{"formula": "Al2CS (11-20) surface", "sg": "R3m", "case": "8.7 Å film", "xc": "DFT-PBE", "specific surface energy [J/m²]": 1.16}
{"formula": "3R-WS2", "sg": "R3m", "case": "sheet, 2 layers", "xc": "DFT (LDA)", "calculated min. direct gap [eV]": 1.826, "experimental value": "bulk WS2 (3R, R3m): smallest direct gap = 2.06 eV (77 K, A exciton transition energy, exciton binding not added)"}
{"formula": "Si7CGe6", "sg": "P1", "xc": "DFT (LDA)", "cell parameter a [angstrom]": 3.775, "unit-cell edge length b [angstrom]": 6.513, "cell length c [angstrom]": 11.31}
{"formula": "Nb3Sb", "sg": "P42/mmc", "case": "Ti substituting for Nb (site 2 of 2), under -1.6% of biaxial strain in the (001) plane, 4.17% Ti", "xc": "DFT (LDA)", "remark": "doubtful", "density of electronic states g(E) within roughly 0.4 eV on either side of the Fermi level [states/eV per atom]": 0.635}
{"formula": "Hf4P2SeS3Cl2", "case": "sheet", "xc": "PET-OMAD-S (machine-learned potential)", "mixing energy relative to isostructural Hf2PS2Cl and Hf2PSe2Cl sheets [meV per atom]": 3.854}
{"formula": "ordered Cd0.25Zn0.75S0.75Se0.25", "sg": "Cm", "xc": "DFT-PBEsol", "average volume per atom [A^3/atom]": 21.4}
{"formula": "FeZr2 (101) surface", "sg": "I4/mcm", "case": "10.4 Å film", "xc": "DFT-PBEsol", "vacuum work function [eV]": 3.80}
{"formula": "Ge6SeTe5", "sg": "Cm", "case": "neutral Ge vacancy (site 2 of 6), 36-atom cell, from the pure elements", "xc": "MACE-MPA-0 (machine-learned potential)", "formation energy [eV]": 0.07}
{"formula": "ZrTiSi2", "sg": "P21/m", "case": "(010) surface, 5.5 Å film", "xc": "DFT-PBE", "remark": "doubtful: it includes the strain energy of another functional's geometry", "specific surface energy [J/m²]": 1.80}
{"formula": "HgPdMgLi (110) surface", "sg": "F-43m", "case": "4.6 Å film", "xc": "DFT-PBE", "vacuum work function [eV]": 3.71}
{"formula": "CrMgK2F6", "sg": "I4/mmm", "xc": "DFT-HSE06", "calculated energy band gap [eV]": 4.42}
{"formula": "TiRuO4", "sg": "Cmmm", "xc": "DFT-PBEsol", "E_form [eV atom⁻¹]": -2.04}
{"formula": "AlBCO", "sg": "P3m1", "xc": "PBE0@PBE", "calculated min. direct gap [eV]": 3.618}
{"formula": "rock-salt KCl", "case": "Se_Cl, 1 in 16", "xc": "DFT-PBEsol", "substitution energy [eV]": 3.62}
{"formula": "MoTaS4", "sg": "P-6m2", "case": "vanadium atom occupying a molybdenum lattice site, under +1% of biaxial strain in the (0001) plane, 1 in 4", "xc": "DFT-PBE", "remark": "doubtful: it includes the strain energy of another functional's geometry", "substitution energy [eV]": 0.05}
{"formula": "WHfSe2Te2", "sg": "P-6m2", "case": "Bi substituting for Te, 1 in 8", "xc": "PBE+D3(BJ)", "substitution energy [eV]": 0.45}
{"formula": "ordered Hf0.5Ti0.5Si (100) surface", "sg": "Pmn2_1", "case": "5.5 Å film", "xc": "optB88-vdW", "remark": "doubtful: it includes the strain energy of another functional's geometry", "specific surface energy [J/m²]": 1.97}
{"formula": "Ta3WN4", "sg": "P-6m2", "xc": "PET-OMAD-S (machine-learned potential)", "G_VRH [GPa]": 187.7, "modulus of elasticity (Hill average) [GPa]": 473.3, "C11 [GPa]": 564.2, "C12 [GPa]": 195.7, "C13 [GPa]": 196.1, "C33 [GPa]": 671.8}
{"formula": "CuPt", "sg": "P4/mmm", "case": "neutral H interstitial, 24-atom cell, Pt-rich", "xc": "r2SCAN+rVV10", "remark": "doubtful: it includes the strain energy of another functional's geometry", "formation energy [eV]": 0.24}
{"formula": "BPS4", "sg": "I222", "case": "under +2.4% of biaxial strain in the (001) plane", "xc": "rev-vdW-DF2", "cell parameter a [angstrom]": 5.394, "unit-cell edge length b [angstrom]": 5.733, "cell length c [angstrom]": 8.466, "experimental value": "BPS4 (I222): a = 5.25, b = 5.6, c = 9.04 Å (diffraction, on the paper's own axes)"}
{"formula": "SiH", "sg": "P-3m1", "case": "sheet, 1 layer", "xc": "r2SCAN+rVV10", "ionization potential (IP) [eV]": 5.28}
{"formula": "BaSrSi4", "sg": "I-4m2", "case": "(100) surface, 9.0 Å film", "xc": "DFT (LDA)", "vacuum work function [eV]": 3.20}
{"formula": "V2Nb2Ta2C5N", "sg": "Pm", "xc": "PET-OMat-S (machine-learned potential)", "G_VRH [GPa]": 104.0, "modulus of elasticity (Hill average) [GPa]": 274.1, "maximum zone-centre vibrational frequency of the computational cell [1/cm]": 735.0, "ΔH_mix relative to TaNbVN3 (P-6) and TaNbVC3 (P-6) [meV per atom]": -9.773}
{"formula": "Ta2MgO6 (001) surface", "sg": "P4_2/mnm", "case": "4.6 Å film", "xc": "DFT-PBEsol", "ionization potential (IP) [eV]": 7.43}
{"formula": "fcc Au", "xc": "DFT-PBE", "remark": "doubtful", "density of electronic states g(E) within roughly 0.4 eV on either side of the Fermi level [states/eV per atom]": 0.331}
{"formula": "ordered PbSe0.375S0.125Te0.5", "sg": "I4/mmm", "xc": "DFT-r2SCAN", "E_form [eV atom⁻¹]": -0.55}
{"formula": "InAl2P2As", "sg": "P3m1", "case": "neutral Al vacancy (next to 1 As and 3 P), 24-atom cell, from the pure elements", "xc": "SevenNet-0+D3(BJ) (machine-learned potential)", "formation energy [eV]": 3.09}
{"formula": "chalcopyrite MgSiAs2", "xc": "DFT-PBEsol", "average volume per atom [A^3/atom]": 23.4}
{"formula": "Ni2Pd (10-10) surface", "sg": "P-3m1", "case": "9.1 Å film", "xc": "MEAM (force field)", "specific surface energy [J/m²]": 1.58}
{"formula": "WMo2NbTe8", "sg": "Pm", "xc": "PBE+D3(BJ)", "mean W–neighbor distance (8 nearest neighbors) [angstrom]": 2.790, "mean Mo–neighbor distance (8 nearest neighbors) [angstrom]": 2.793}
{"formula": "ordered Ba0.5Sr0.5Hf3O6", "sg": "R3m", "xc": "MACE-MPA-0 (machine-learned potential)", "G_VRH [GPa]": 25.08, "modulus of elasticity (Hill average) [GPa]": 70.38, "C11 [GPa]": 212.6, "C12 [GPa]": 107.6, "C13 [GPa]": 68.64, "C33 [GPa]": 186.5}
{"formula": "1T-HfS2", "case": "sheet, 3 layers", "xc": "PBE+D3(BJ)", "ionization potential (IP) [eV]": 6.30}